DFT results

## Zr3CoAl3Sn2 (10-10) (space group P-62m, no. 189), 12.1-Å-thick slab
HSE06 results
magnetization M: 0.1 μB/atom

## CuV2O6 (copper metavanadate) (space group P-1, no. 2)
HSE06 results
magnetization M: 0.1 μB/atom

## SrCo2Ga2 (100) (space group P4/nmm, no. 129), 6.2-Å-thick slab
PBEsol results
magnetization M: 0.2 μB/atom

## PuRu (110) (space group Pm-3m, no. 221), 9.4-Å-thick slab
LDA results
remark: doubtful
magnetization M: 2.2 μB/atom

## Co3Pt3Ni (space group R3m), (11-20) surface, 6.6 Å film
GAM results
magnetization M: 1.1 μB/atom

## Cs2TlMnCl6 (110) (space group Fm-3m, no. 225), 11.2-Å-thick slab
r2SCAN results
magnetization M: 0.4 μB/atom

## Rb2RuI6 (111) (space group Fm-3m, no. 225), 6.4-Å-thick slab
r2SCAN+rVV10 results
magnetization M: 0.2 μB/atom

## Mn4ZrTiSe8 (space group P-1)
PBEsol results
magnetization M: 1.1 μB/atom

## Mn6FeCo5 (space group Immm), (001) surface, 17.8 Å film
r2SCAN results
magnetization M: 2.5 μB/atom

## Fe5CoPt4 (110) (space group Pmmm, no. 47), 8.6-Å-thick slab
optB88-vdW results
magnetization M: 1.8 μB/atom

## FeRh2Co (space group I-4m2, no. 119)
PBEsol results
magnetization M: 1.0 μB/atom

## TiCo8 (space group C2/m, no. 12)
mBEEF results
remark: doubtful
magnetization M: 1.4 μB/atom

## Eu2IrPt3 (space group R-3m, no. 166)
r2SCAN results
magnetization M: 2.3 μB/atom

## TiCo7Ni (space group Imm2, no. 44)
PBEsol results
magnetization M: 1.0 μB/atom

## RhCo3Ni2 (11-20) (space group P3m1, no. 156), 3.8-Å-thick slab
PBEsol+SOC results
magnetization M: 1.3 μB/atom

## Ru2Ni3Cu2 (11-20) (space group R3m, no. 160), 5.2-Å-thick slab
PBEsol results
magnetization M: 0.2 μB/atom

## RhAg2F8 (space group C2/m, no. 12)
PBEsol results
magnetization M: 0.1 μB/atom

## rock-salt plutonium monoantimonide
LDA results
magnetization M: 2.5 μB/atom
lab value: saturation moment per atom 0.34 μB (single crystal, 5 K, SQUID magnetization)

## Mn3Ga2Al2 (100) (space group C2/m, no. 12), 4.0-Å-thick slab
N12 results
magnetization M: 1.1 μB/atom

## Cs2IrClBr5 (space group I4mm)
HSE12 results
magnetization M: 0.1 μB/atom

## Zr2Fe3Si (space group P63/mmc), (10-10) surface, 12.8 Å film
HSE06 results
magnetization M: 1.0 μB/atom

## alpha-neodymium metaborate (010), 8.0-Å-thick slab
PBEsol results
magnetization M: 0.3 μB/atom

## CmCl3 (space group P63/m), (0001) surface, 10.3 Å film
optPBE-vdW results
magnetization M: 1.8 μB/atom

## Co3Si (010) (space group Cmcm, no. 63), 3.7-Å-thick slab
r2SCAN+SOC results
remark: doubtful
magnetization M: 1.2 μB/atom

## Co3Al4 (10-11) (space group R-3m, no. 166), 3.4-Å-thick slab
r2SCAN+rVV10 results
magnetization M: 0.4 μB/atom

## EuAuAs (11-20) (space group P63/mmc, no. 194), 6.6-Å-thick slab
r2SCAN results
magnetization M: 2.3 μB/atom

## RuPd2O6 (space group P-31m)
r2SCAN+rVV10+SOC results
magnetization M: 0.2 μB/atom

## Cr2CoB2 (space group P4/mbm, no. 127)
HSE06 results
magnetization M: 1.0 μB/atom

## HoAu2Si2 (space group I4/mmm, no. 139)
HSE06 results
magnetization M: 0.8 μB/atom

## Li3CeAs2 (space group P-3m1)
r2SCAN results
magnetization M: 0.2 μB/atom

## Sc3Co2Pd (110) (space group P4/mmm, no. 123), 8.9-Å-thick slab
PBEsol results
magnetization M: 0.0 μB/atom

## VCoPtPd (100) (space group I-4m2, no. 119), 7.5-Å-thick slab
PBEsol results
remark: doubtful
magnetization M: 0.1 μB/atom